First-principles data

Within PET-OMat-S (machine-learned potential), Ga₆InAlAs₈ (space group No. 121) is found to have an average volume per atom of 24.5 A^3/atom. Within PBEsol, a freestanding sheet of Bi₂PbSe₄ (+3% in-plane uniaxial strain perpendicular to the shortest lattice vector) is found to have a CBM effective mass of 0.11 m0. CdSnS₂ (space group No. 187) (lattice fixed to that of SnHgS₂) was studied in rev-vdW-DF2 (remark: doubtful: the gap is so narrow that the bands may be inverted), where its reciprocal of the direction-averaged inverse hole effective mass equals 0.963 m0. Within PBEsol, TaRuN (space group P4/nmm) is found to have a N(E) within ~0.2 eV of EF of 0.717 states/eV per atom, a Voigt–Reuss–Hill shear modulus of 165.8 GPa, an isotropic Young's modulus in the Voigt–Reuss–Hill (VRH) scheme of 424.4 GPa, a c11 of 554.9 GPa, a c12 of 281.6 GPa and a c13 of 195.4 GPa. Within LDA, KGeAsCl₂ (space group No. 187) (pressure: 1.5 GPa) is found to have a N(E) within ~0.2 eV of EF of 1.044 states/eV per atom. Ta₄TeSe₇ (space group No. 156) was studied in r²SCAN, where its N(E) within ~0.4 eV of EF equals 0.635 states/eV per atom. Within PBEsol, B₂CS (space group No. 160) is found to have an E_f of -0.08 eV/atom. MoTaHfC₃ (space group No. 5) was studied in LDA, where its N(E) within ~0.4 eV of EF equals 0.400 states/eV per atom. Sr2TiZrO6 (space group P4/mmm) (on the lattice of Sr2HfZrO6) was studied in PBEsol, where its theoretical energy band gap equals 1.60 eV. CrNb₂B₂ (space group No. 127) was studied in PBE, where its average volume per atom equals 11.6 A^3/atom. Measurements on SrCoO3 (Pm-3m) find a net moment of 0.5 μB/atom (on a bulk sample). Within PBEsol, cubic perovskite strontium cobaltite (biaxially strained by +2% in the (111) plane, cell otherwise fixed) is found to have a magnetic moment of 0.50 μ_B/atom. Experimentally, InGaZnO4 (amorphous) has a density of 5.9 g/cm³ (film, X-ray reflectivity). Within LDA, InGaZnO4 (space group R3m) (-4.5% uniaxial strain along [0001]) is found to have a unit cell dimension a of 3.331 Å, a c-axis lattice parameter of 24.34 Å, a D_calc of 6.686 g/cm3, an average nearest-neighbour interatomic distance of 1.938 Å, a shortest In–neighbor distance in the first coordination shell of 2.155 Å and a maximum first-shell bond length around indium of 2.173 Å. Experiment gives VB (Cmcm) a volume of 9.43 Å³/atom (diffraction). Within PET-OMAD-S (machine-learned potential), VB (vanadium monoboride) (space group No. 225) is found to have an average volume per atom of 9.6 A^3/atom. A freestanding sheet of MoW₂S₆ (uniaxially strained by +2.4% along a shortest lattice vector) was studied in GFN1-xTB (tight binding), where its CBM effective mass equals 0.45 m0. Experimentally, unstrained HfO2 (P21/c) has a volume of 11.53 Å³/atom (diffraction). Within PBEsol, tetragonal hafnium oxide ((001)-plane biaxial strain: -1.5%) is found to have an average volume per atom of 10.5 A^3/atom. Within PBE, V₂AsP₇ (space group No. 9) is found to have an E_f of -0.31 eV/atom. Within SevenNet-l3i5 (machine-learned potential), NiFeB₂ (space group No. 26) is found to have an average volume per atom of 8.1 A^3/atom. Within vdW-DF-C09, NbTaO₄ (space group No. 47) (uniaxial strain ε = +1.2% along [010]) is found to have a N(E) within ~0.4 eV of EF of 0.400 states/eV per atom. A freestanding sheet of SnPbO₂ (εyy = +2%, other strain components zero, y in-plane and ⊥ shortest lattice vector) was studied in MS2, where its E_vac − E_VBM equals 4.77 eV. Within PBE, TiZr₂Hf₃N₆ (space group No. 8) (uniaxial strain ε = +1% along [100]) is found to have a maximum first-shell bond length around titanium of 2.322 Å and an average lateral strain of -0.194 %. Within PBEsol, GaNiAgCu (space group No. 216) (remark: doubtful: it includes the strain energy of another functional's geometry) is found to have an E_f of -0.05 eV/atom. Within SevenNet-0 (machine-learned potential), GaAlCdS₄ (space group No. 3) is found to have an average volume per atom of 23.5 A^3/atom. GeSi₇ (space group No. 38) (uniaxial strain ε = +1% along [001]) was studied in PBEsol (remark: without LO-TO splitting), where its highest optical phonon frequency at Γ equals 498 cm-1. Within PBE, TaVLi₂O₆ (space group No. 146) (lattice fixed to that of Li₂NbTaO₆) is found to have an average nearest-neighbour interatomic distance of 1.886 Å and a mean distance between the vanadium site and the 6 closest atoms of 1.954 Å.